Simulation summary

Calculations on MoAl$_{5}$ in R$\bar{3}$c, no. 167 with DFT-r2SCAN yield an E$_{form}$ of -0.3 eV per atom.
Calculations on Tl$_{2}$MgH$_{4}$ in I4/mmm, no. 139 with AM05 yield a softest optical mode frequency at q = 0 (negative if unstable) of -71.87 cm^-1.
Calculations on AuAgPd$_{2}$In in R3m, no. 160 with PBEsol+DMFT yield a largest lasting magnetic moment of any d shell in the paramagnetic regime of 0.018 Bohr magnetons, a maximum equal-time d-shell moment of 0.635 Bohr magnetons and an effective mass enhancement of 1.024.
With PBEsol+D3(BJ), we obtain for zinc-blende AlAs an average high-frequency dielectric constant of 9.593, an isotropically averaged refractive index n(λ → ∞) of 3.097 and an optical anisotropy Δn (n$_{e}$ − n$_{o}$) of 0.000. Experiment gives it an electronic permittivity of 8.16 and a refractive index of 3.178 (zincblende, 298 K, at band-gap photon energy).
With DFT-r2SCAN, we obtain for Ba$_{2}$CaTaS$_{6}$ in C2/m, no. 12 an E$_{form}$ of -1.8 eV per atom.
With rVV10, we obtain for Ag$_{3}$Sn$_{5}$ in Cm, no. 8 (remark: doubtful: it includes the strain energy of another functional's geometry) an E$_{form}$ of 0.1 eV per atom.
With rVV10, we obtain for C$_{16}$H$_{11}$BrO in P2$_{1}$/c, no. 14 (under an applied pressure of 3 GPa) (remark: doubtful: the cell isn't fully relaxed) a calculated smallest direct gap of 1.644 eV.
Calculations on IrPd$_{2}$ in I4/mmm, no. 139 (under an applied pressure of 8 GPa) with DFT-r2SCAN yield a unit-cell parameter a of 2.729 Å, a unit-cell parameter c of 11.48 Å, a D$_{calc}$ of 15.73 g/cm3, an average nearest-neighbor distance of 2.697 Å, a minimum distance from Ir to its nearest neighbors of 2.697 Å and a longest Ir–X distance (X = first-shell neighbor) of 2.729 Å.